Simulation summary

As2Au3K [P1, no. 1], non-spin-polarized | r²SCAN | theoretical least direct gap 1.47 eV
KN2P [I-42d, no. 122] | r²SCAN | formation energy -0.71 eV/atom
MgRu [Pm-3m, no. 221] | r²SCAN | density 6.84 g/cm³ | cohesive energy 3.75 eV/atom
EuOs2P2 [I4/mmm, no. 139] | r²SCAN | largest atomic moment 6.79 μB | magnetisation 0.90 T | size of the spin polarisation at Fermi level 35 % | lead of parallel spins over the best other order 10 meV per magnetic atom
Li3BO3 [P63/m] | r²SCAN | density 1.79 g/cm³ | cohesive energy 5.18 eV/atom
RbNaIrO4 [C2/c] | r2SCAN+rVV10 | density 5.67 g/cm³ | energy above competing phases 50 meV/atom | cohesive energy 4.26 eV/atom
chalcopyrite-type CuFeSe2 | r2SCAN linear response | magnon bandwidth by linear response 132 meV | Curie-Weiss temperature by linear response -996 K | magnon speed by linear response 54.8 km/s
Cl2Te11 [C2, no. 5] | r2SCAN+D3 | density 5.57 g/cm³
CrLu3O6 [Ia-3, no. 206] | r2SCAN+U | formation energy -3.50 eV/atom
Al2F6He [Fd-3m, no. 227] | r²SCAN | electronic permittivity by r2SCAN 1.72
Ca2MnTcO6 [C2/m] | r²SCAN | density 4.98 g/cm³ | energy above competing phases 22 meV/atom | cohesive energy 5.58 eV/atom
Ni3S2 [P-421m, no. 113] | r²SCAN | volume 13.3 Å³/atom [expt.: Ni3S2 (R32): volume = 13.50 Å³/atom (diffraction)]
Ba2CdHgO4 [P4/mmm, no. 123] | r²SCAN | volume 20.7 Å³/atom
Co2KO4Sr [I-4, no. 82] | r2SCAN+U | formation energy -1.73 eV/atom
CsH8Tc [P2/m, no. 10] | r²SCAN | magnetic moment 0.00 μB/atom
As2SrZn2 [I4/mmm, no. 139] | r²SCAN | volume 21.7 Å³/atom